First-principles data

Hf$_{2}$SSe$_{3}$ (space group P3m1, trigonal); PBE0@PBE; theoretical largest energy gap near the Fermi level: 1.758 eV; theoretical highest occupied to lowest unoccupied eigenvalue gap: 1.758 eV [experiment: Hf2SSe3 (alloy, P-3m1): band gap = 1.35 eV (300 K, optical absorption edge)]
KTl$_{2}$Li$_{3}$I$_{3}$Br$_{3}$ (space group Cm, monoclinic); PET-MAD-S 1.6 (machine-learned potential); cell volume per atom: 31.1 Å3/atom
PtPdSi2 (space group Pmc21), (010) surface, 6.0 Å film; PBEsol; DOS within ~0.2 eV of E$_{F}$: 0.519 states/eV per atom
L21 Co$_{2}$FeGe(110) surface, 6.0 Å thin film; PBEsol; DOS within ~0.2 eV of E$_{F}$: 0.724 states/eV per atom; spin polarization near the Fermi level: -27.44 %; maximum atom-resolved spin moment: 2.866 μB